Formula	Space group	System	Method	Remark	Mean atomic volume [Å³ per atom]	observed
Ca2HfZrO6	C2/m	-	r2SCAN+D3(BJ)	-	12	-
tetragonal HfOSe	#129	-	PBEsol	-	14	-
dehydroxylated pyrophyllite (Al₂Si₄O₁₁)	-	-	r2SCAN+D3(BJ)	-	13	volume = 13.06 Å³/atom (diffraction)
orthorhombic In₆PSb₅	#21	at 1 GPa	PET-OMat-S (machine-learned potential)	-	34	-
V2TiSiC4	P3m1	-	HSE06	-	11	-
Ge3Si7	R3m	+0.75% biaxial strain in the (0001) plane	Tersoff (force field)	-	21	-
alpha-PbO2-type SnO₂	#60	-	HISS	-	12	SnO2 (P42/mnm): volume = 11.91 Å³/atom (diffraction)
orthorhombic MgLaZn₂In	#22	-	PBEsol	-	22	-
cubic MnRhPtGa	#216	-	HSE06	-	14	-
rhombohedral Ba₂BiNbO₆	#148	+1% biaxial strain in the (0001) plane	MS1	-	16	-
trigonal Cu₂Sn	#164	-	PBEsol	-	15	-
FeRuRhGe	F-43m	-	r²SCAN	-	13	-
tetragonal MnMoCo₂	#123	-	AM05	-	11	-
trigonal HfTi₂Cu₃	#164	-	r2SCAN+D3(BJ)	-	15	-
tetragonal InGa₂P₃	#119	-	r²SCAN	-	22	-
tetragonal BaCoNiAs₂	#119	-	HSE06	doubtful: it relaxed to a cell whose proportions differ from the given one's by over 8%	20	-
triclinic Li₂HgBr₂I₂	#1	-	PET-OMat-S (machine-learned potential)	-	35	-
tetragonal VPt₂	#139	-	PET-MAD-S 1.6 (machine-learned potential)	-	15	VPt2 (Immm): volume = 14.39 Å³/atom (diffraction)
rhombohedral RbHS	#160	-	PBEsol	-	25	-
rhombohedral IrRh	#166	-	TM	-	14	-
trigonal Ti₆O	#162	+3.6% uniaxial strain along [0001]	PET-OMat-S (machine-learned potential)	-	16	unstrained Ti6O (P-31m): volume = 15.43 Å³/atom (diffraction)
tetragonal CdSn₄Te₅	#139	-	r²SCAN	-	31	-
trigonal ordered AlP₀.₅Sb₀.₅	#156	-	PBEsol+D3	-	24	-
β-Ge₃N₄	#176	at 15 GPa	r²SCAN	-	12	-